Computed values

| Crystal | Space group | experiment | Theory | Remark | Result |
|---|---|---|---|---|---|
| orthorhombic lithium aluminum selenide | Pna2_1 | band gap 3.6 eV (powder, optical band gap) | HSE | - | calculated minimum direct band gap 4.22 eV |
| cubic holmium gallium garnet | Ia-3d | - | HSE | 4f levels left out | calculated minimum direct band gap 5.31 eV |
| cubic GaLiSi | F-43m | - | HSE | - | calculated minimum direct band gap 2.14 eV |
| monoclinic In2Ag2SeS3 | C2 | - | HSE | - | calculated minimum direct band gap 1.34 eV; calculated electronic band gap Eg with SOC included 1.33 eV |
| orthorhombic Y2La2SrO7 | Cmcm | - | HSE | - | calculated minimum direct band gap 5.32 eV; density 5.68 g/cm3 |
| Rb2Lu4Cu4S9 | C2/m | - | r2SCANh | - | calculated minimum direct band gap 2.08 eV; calculated electronic band gap Eg with SOC included 1.90 eV; density 5.90 g/cm3; formation energy with respect to competing phases -1 meV per atom |
| rhombohedral Sb2TeBr | R-3m | - | HSE | - | calculated minimum direct band gap 0.28 eV |
| rhombohedral YLiS2 | R-3m | - | HSE | - | calculated minimum direct band gap 4.01 eV; calculated electronic band gap Eg with SOC included 2.89 eV |
| orthorhombic CuBa2F6 | Cmce | - | PBE0 | - | calculated minimum direct band gap 5.73 eV; density 5.39 g/cm3; formation energy with respect to competing phases 7 meV per atom |
| tetragonal GaCd2CuSe4 | I-42m | - | HSE | - | calculated minimum direct band gap 1.32 eV; calculated electronic band gap Eg with SOC included 1.23 eV |
| tetragonal AgBaSeF | P4/nmm | - | HSE | - | calculated minimum direct band gap 2.27 eV |
| Rb6Na2MnW6O24·12H2O | R-3m | - | r2SCAN+U+rVV10 | - | calculated minimum direct band gap 3.03 eV |